First-principles data

| crystal | symmetry | case | method | result | experiment |
|---|---|---|---|---|---|
| FeSi-type OsSi | P2₁3 | - | HSE06 | atomic volume 13 Å3/atom | volume = 13.22 Å³/atom (diffraction) |
| orthorhombic CoGa₅Ir₆ | Immm | - | PBEsol | min. optical phonon freq. at Γ (imag. as negative) 77.03 cm⁻¹ | - |
| orthorhombic CoGeNb | Pnma | - | LDA | electronic DOS in a window of about ±0.4 eV centered on the Fermi energy 0.628 states/eV per atom | - |
| zinc-blende BeSe | F-43m | Si substituting for Be, 1 in 27 | PBEsol | substitution energy E_sub 3.9 eV | - |
| beta-AgGaO₂ (100) | - | thickness t = 10.9 Å | r2SCAN | average nearest-neighbor distance 1.916 Å; film thickness (nucleus to nucleus) 9.761 Å; shortest nearest-neighbor distance 1.775 Å | - |
| ilmenite-type GeMgO₃ | - | Mn_Mg defect, 1 of 8 replaced | PBEsol+SOC | total spin moment per cell 4.999 μ_B; largest single-site spin moment (m_max) 4.416 μ_B; maximum absolute local orbital moment 0.000 μ_B | - |
| V18Cu2NiP3 | P3 | - | PBEsol | electronic DOS in a window of about ±0.4 eV centered on the Fermi energy 1.125 states/eV per atom; formation energy referenced to the P3 phases of V₆NiP and V₆CuP 0.730 meV atom⁻¹ | - |
| orthorhombic Ca₂CdPt₂ (010) | Immm | thickness t = 5.8 Å | BEEF-vdW | work function 3.9 eV | - |